Crystal  Space group  System  Method  Remark  Calculated lowest direct bandgap [eV]  experimental value
(010)-oriented CdZn4Te5 surface  Cm  6.5-Å-thick slab  vdW-DF-cx  -  1.917  -
TiGa2F8  C2/m  -  HSE06 hybrid DFT  -  3.450  -
(101)-oriented BaMgBiH surface  P4/nmm  8.4-Å-thick slab  HSE06 hybrid DFT  -  1.728  -
(001)-oriented alpha-BaCu2Se2 surface  -  10.6-Å-thick slab  HISS  -  1.736  bulk BaCu2Se2 (Pnma): band gap 1.63 eV (diffuse reflectance)
(11-20)-oriented MgCd2Se3 surface  P-3m1  7.9-Å-thick slab  N12-SX  -  1.185  -
AcSbOSe2  P4/nmm  sheet, 1 layer  DFT-LDA  doubtful: the gap is so narrow that the bands may be crossed or inverted  0.054  -
CsHO  Pnma  -  r2SCAN meta-GGA  -  4.535  -
Na3Ca2TaO6  Fddd  (001) surface, 9.8 Å film  HSE06 hybrid DFT  -  3.793  -
Si2GeSn  Ama2  (100) surface, 6.0 Å film, hydrogen-capped  HSE06 hybrid DFT  -  1.942  -
(11-20)-oriented KZnP surface  P6_3/mmc  6.1-Å-thick slab  HISS  -  2.003  -
(11-20)-oriented HgZn4SeTe4 surface  R3m  4.3-Å-thick slab  WC  -  2.414  -
Al4NP3  R3m  -  HISS  -  1.682  -
(010)-oriented Ag2CdSiS3Te surface  Cm  15.7-Å-thick slab  optB88-vdW  -  1.335  -
YAgS2  C2  -  HSE06 hybrid DFT  -  3.345  -
A-type Y2O3  P-3m1  (10-11) surface, 16.6 Å film  HSE06 hybrid DFT  -  1.434  bulk Y2O3 (Ia-3): band gap 5.5 eV
HfSn2S4Se2  C2/m  sheet, 1 layer  BEEF-vdW  -  0.796  -